Calculated properties

- hexagonal LiO (space group P63/mmc), P_O, 1 of 16 replaced: DFT-r2SCAN computed max. energy gap near EF 0.767 eV, computed HOMO-LUMO gap 0.000 eV; vs measured: undoped LiO (P63/mmc): optical gap = 3.0 eV (powder, 295 K, UV/Vis diffuse reflectance)